## Sm2Mn3O8 (space group C2/m)
r²SCAN+U results
remark: 4f moments left out; the magnetic order is undecided
maximum local magnetic moment: 4.19 μ_B
J<sub>s</sub>: 0.78 T
energy advantage of parallel spin alignment over the best alternative arrangement: 0.0 meV per magnetic atom

## ilmenite BiAgO<sub>3</sub>
GGA-PBE results
formation energy from the elements: -0.56 eV atom⁻¹

## Ni<sub>2</sub>ScLu (space group Fm-3m, #225)
r²SCAN results
magnetization M: 0.00 μ_B/atom

## CsBF<sub>4</sub> (space group I4<sub>1</sub>/amd, #141)
r²SCAN results
formation energy from the elements: -3.26 eV atom⁻¹
experiment: CsBF4 (Pnma): formation enthalpy = -1888 kJ/mol (298.15 K, National Bureau of Standards critical evaluation of thermochemical measurements)

## V<sub>2</sub>O<sub>5</sub> (space group C2/m, #12)
r²SCAN+U results
formation energy from the elements: -2.25 eV atom⁻¹
experiment: V2O5 (Pmmn): formation enthalpy = -373 kcal/mol (298 K)

## K<sub>2</sub>S (space group P6<sub>3</sub>/mmc, #194)
HSE results
computed E<sub>g</sub>^dir: 3.24 eV

## Co2FeSe4 (space group C2/m)
r²SCAN+rVV10 results
formation energy from the elements: -0.32 eV atom⁻¹

## Mg<sub>3</sub>CuLuS<sub>5</sub> (space group Imm2, #44)
r²SCAN results
formation energy from the elements: -1.55 eV atom⁻¹

## MnNaCl<sub>3</sub> (space group R3c, #161)
r²SCAN+U results
formation energy from the elements: -1.80 eV atom⁻¹
experiment: MnNaCl3 (R-3): formation enthalpy = -214.5 kcal/mol, or -1.86 eV/atom (298 K, solution calorimetry)

## beta-Ca<sub>3</sub>N<sub>2</sub>
r²SCAN+rVV10 results
average volume per atom: 17.9 Å3/atom

## Cr<sub>2</sub>CsF<sub>6</sub> (space group C2, #5)
r²SCAN+U results
maximum local magnetic moment: 3.09 μ_B
J<sub>s</sub>: 0.00 T
energy advantage of parallel spin alignment over the best alternative arrangement: -4 meV per magnetic atom

## TaU<sub>2</sub>C<sub>3</sub> (space group R-3m, #166)
r²SCAN results
energy advantage of parallel spin alignment over the best alternative arrangement: -11 meV per magnetic atom

## Fe<sub>4</sub>ZnS<sub>5</sub> (space group P4/n, #85)
r²SCAN results
density: 3.72 g/cm³
atomization energy per atom: 4.02 eV atom⁻¹

## Sc<sub>2</sub>Li<sub>3</sub>P<sub>3</sub> (space group R-3m, #166)
r²SCAN results
formation energy from the elements: -1.21 eV atom⁻¹

## Nb3Ga2 (space group P4/mbm)
GGA-PBE results
formation energy from the elements: -0.36 eV atom⁻¹

## elpasolite CrNaK<sub>2</sub>F<sub>6</sub>
r²SCAN results
shear modulus G: 31 GPa
Young's modulus (Y): 78 GPa

## Rh<sub>6</sub>BaAs<sub>4</sub> (space group I4/mmm, #139)
r²SCAN results
computed E<sub>gap</sub>: 0.00 eV

## SnKBr<sub>5</sub> (space group R32, #155)
DD-r²SCANH with spin-orbit coupling results
computed E<sub>gap</sub>: 4.04 eV

## FeLiF<sub>3</sub> (space group Cc, #9)
r²SCAN+U results
magnetization M: 0.00 μ_B/atom

## Fe<sub>2</sub>VB<sub>2</sub> (space group Amm2, #38)
r²SCAN results
average volume per atom: 9.2 Å3/atom

## AlNaI<sub>4</sub> (space group P-42c, #112)
GGA-PBE results
formation energy from the elements: -0.90 eV atom⁻¹

## Cu<sub>2</sub>S (space group R-3m, #166)
HSE results
computed E<sub>gap</sub>: 0.75 eV
experiment: Cu2S (chalcocite, P21/c): band gap = 1.2 eV (direct)

## V2SbO6 (space group P42/mnm)
r²SCAN results
average volume per atom: 10.5 Å3/atom

## Pd<sub>11</sub>Hf<sub>8</sub> (space group P4/mmm, #123)
r²SCAN results
density: 12.56 g/cm³
energy relative to the most stable decomposition products: 78 meV per atom
atomization energy per atom: 5.73 eV atom⁻¹
DOS(E<sub>F</sub>): 0.50 per eV per atom

## TiCu<sub>2</sub>BaS<sub>4</sub> (space group Ama2, #40)
GGA-PBE results
density: 4.06 g/cm³
energy relative to the most stable decomposition products: -31 meV per atom
atomization energy per atom: 4.50 eV atom⁻¹

## FeBiO<sub>3</sub> (space group Pcca, #54)
r²SCAN results
average volume per atom: 14.3 Å3/atom
experiment: FeBiO3 (R3c): volume = 12.40 Å³/atom (10 K, diffraction)

## SiH<sub>4</sub> (space group I-42m, #121)
r²SCAN+D4 results
lattice energy (E<sub>latt</sub>): 17.5 kJ/mol

## Na2AlSi3O8(OH) (space group P-1)
G0W0@r²SCAN, before the exciton results
computed G0W0 band gap without excitonic effects: 8.39 eV

## Rb<sub>3</sub>NCl<sub>6</sub> (space group Immm, #71)
r²SCAN results
density: 2.41 g/cm³
atomization energy per atom: 2.87 eV atom⁻¹

## Y<sub>2</sub>RbSbSe<sub>5</sub> (space group Pm, #6)
r²SCAN+rVV10 results
formation energy from the elements: -1.57 eV atom⁻¹

## Fe<sub>3</sub>Mn<sub>2</sub>La<sub>3</sub>O<sub>12</sub> (space group R3, #146)
r²SCAN results
average volume per atom: 11.5 Å3/atom

## FeOF (space group P31m, #157)
r²SCAN+U results
magnetization M: 0.56 μ_B/atom